First-principles data

## SbSc2Zn (Amm2)
HSE results
theoretical energy gap: 0.00 eV

## BeSeTe4Zn4 (Imm2), -1.5% biaxial strain in the (001) plane
r²SCAN+SOC results
theoretical energy gap: 1.75 eV

## RuSi (R-3m)
WC results
theoretical energy gap: 0.00 eV
experiment: RuSi (P213): band gap 0.31 eV (activated resistivity)

## AuEuGe (P-6m2)
M06-SX results
theoretical energy gap: 0.00 eV

## B2 CdY
HSE results
theoretical energy gap: 0.00 eV

## Ga4MgSr (P-6m2)
r²SCAN results
theoretical energy gap: 0.00 eV

## In4O9Sr3 (R32)
DD-r²SCANH results
theoretical energy gap: 4.07 eV

## OTi6 (P-31m), +2.4% uniaxial strain along [0001]
HSE results
theoretical energy gap: 0.00 eV

## F6LiV (C2/m), +2.4% uniaxial strain along [001], other dimensions held
HSE results
theoretical energy gap: 4.96 eV

## Nb3Ru (P4/mmm)
LDA results
theoretical energy gap: 0.00 eV

## AsTe3 (P4/mmm)
N12-SX results
theoretical energy gap: 0.00 eV

## Cu2GeTe4Zn (I-42m)
HSE results
theoretical energy gap: 0.49 eV

## Ba2LaNbO6 (C2/m), +1% uniaxial strain along [100]
HSE results
theoretical energy gap: 4.62 eV

## RuTe5 (Cmmm), at 1.5 GPa
HSE results
theoretical energy gap: 0.00 eV

## half-Heusler CoGeV
B3PW91 results
theoretical energy gap: 2.04 eV

## B3LiN6Sr4 (Im-3m)
GGA-PBEsol results
theoretical energy gap: 2.02 eV

## F2H3K5 (C2/m)
rev-vdW-DF2 results
theoretical energy gap: 3.81 eV

## Mg3O4Zn (Cmmm), +2% biaxial strain in the (001) plane
B3LYP results
theoretical energy gap: 5.40 eV

## CdSe4Zn3 (Amm2)
HISS+SOC results
theoretical energy gap: 2.46 eV
experiment: CdSe4Zn3 (alloy, F-43m): band gap 2.46 eV (film, 15 K, photoluminescence)

## SeSr4Te3 (Cmmm), on the lattice of Ba4SeTe3
CAM-B3LYP results
theoretical energy gap: 5.32 eV

## AgIn2NaS2Te2 (C2)
HSE results
theoretical energy gap: 1.76 eV

## AuScSe2 (P-3m1)
r²SCANh results
theoretical energy gap: 1.03 eV

## D022 VPt3 (I4/mmm), +3% biaxial strain in the (100) plane, other dimensions held
HSE results
theoretical energy gap: 0.00 eV

## As3Ga2In4Sb3 (P3m1), +0.5% uniaxial strain along [1-100]
LDA results
theoretical energy gap: 0.00 eV